First-principles data

| compound | symmetry | system | method | remark | result | observed |
|---|---|---|---|---|---|---|
| GdAlO3 perovskite | #62 | - | vdW-DF2 | - | energy of formation -3.59 eV per atom | formation enthalpy -1785 kJ/mol (perovskite, 298 K) |
| paramelaconite (Cu4O3) | - | - | AM05 | - | spin moment of Cu 0.24 μB | ordered moment 0.46 μB (single crystal, for Cu, single-crystal neutron diffraction) |
| BaFe12O19 | #194 | - | HSE06+D3 | D3 may have made this false | energy of formation -1.88 eV per atom | - |
| Ba(N3)2 | #11 | - | revPBE | - | electronic permittivity 2.85 | - |
| Tl3PS4 | #62 | - | GGA-PBE | - | lattice constant b 11.139 Å | a = 8.733, b = 10.849, c = 8.959 Å (diffraction, on the paper's own axes) |
| LuMnO3 | #185 | - | PBE+U | - | spin moment of Mn 3.33 μB | ordered moment 3.7 μB (hexagonal YMnO3 type, for Mn, neutron diffraction) |
| almandine garnet Fe3Al2Si3O12 | - | - | PBE+D3 | D3 may have made this false | lattice constant a 11.542 Å | a = 11.526 Å (almandine) |
| α-LiZnPO4 | - | - | r2SCAN0 | - | volume 11.8 Å³ per atom | volume 11.97 Å³/atom (diffraction) |
| matlockite-type SrClF | P4/nmm | - | r²SCAN | - | isotropic shear modulus 27.5 GPa; isotropic Young's modulus 70.7 GPa; isotropic Poisson's ratio 0.284; elastic constant C11 94.9 GPa; elastic constant C12 28.5 GPa; elastic constant C13 42.1 GPa | C11 93.8 GPa (ultrasonic and Brillouin scattering), C12 29.6 GPa (ultrasonic and Brillouin scattering) |
| Tl4Nb2S11 | #2 | geometry from r2SCAN plus rVV10 nonlocal correlation | r2SCANh | - | computed band gap 1.85 eV | - |
| EuGa2Se4 | Fddd | on the r2SCAN+rVV10 structure | HSE06 | - | computed band gap 2.11 eV | - |
| A15 V3Ga | Pm-3n | - | BLYP | - | energy of formation -0.10 eV per atom | - |
| LiMnPO4 | #62 | - | r²SCAN | - | lattice constant a 10.411 Å; lattice constant b 6.096 Å; lattice constant c 4.722 Å | a = 10.46, b = 6.1, c = 4.744 Å (diffraction, on the paper's own axes) |
| orthorhombic ZnAs | - | - | r²SCAN | - | cohesive energy 2.36 eV per atom | - |
| zircon-type HoPO4 | - | - | LDA | - | volume 11.3 Å³ per atom | volume 11.86 Å³/atom (diffraction) |
| hexagonal Laves phase ZrAl2 | - | - | B3LYP | - | energy of formation -0.60 eV per atom | formation enthalpy -169 kJ/mol, or -0.584 eV per atom (give or take 0.023, at 298 K, by solution calorimetry) |
| α-Li3BO3 | - | - | revPBE+D3 | - | static permittivity 6.7 | static permittivity 5 (ceramic, approximate value, microwave frequency) |
| farringtonite Mg3(PO4)2 | #14 | - | r2SCAN+D3 | - | lattice constant a 5.077 Å; lattice constant b 8.161 Å; lattice constant c 8.809 Å; cell angle β 121.21 degrees | a = 10.215, b = 4.739, c = 5.907 Å (chopinite (Mg-sarcopside), Mg3(PO4)2-II, 298 K, P21/a setting, powder XRD, on the paper's own axes) |
| NaSmP2S6 | #14 | - | SCAN | - | lattice constant a 11.661 Å; lattice constant b 7.316 Å; lattice constant c 11.097 Å; cell angle β 111.49 degrees | - |
| Ba3ThSe7 | #44 | - | LDA | - | lattice constant a 5.711 Å; lattice constant b 12.244 Å; lattice constant c 9.322 Å | - |
| antifluorite Rb2O | #225 | - | rev-vdW-DF2 | - | computed least direct gap 1.97 eV | - |
| filled skutterudite LaOs4Sb12 | - | - | vdW-DF2 | - | net moment 0.00 μB per atom | - |
| CrBr3 | R-3 | - | BLYP | it relaxed far from the starting structure; without LO-TO splitting | top optical phonon 276 cm⁻¹ | highest zone-centre phonon 278 cm⁻¹ (rhombohedral BiI3 type, single crystal, Raman spectroscopy) |
| Be3Mn4Si3O12S | #218 | - | MS2 | - | lattice constant a 8.253 Å | a = 8.29 Å (helvite) |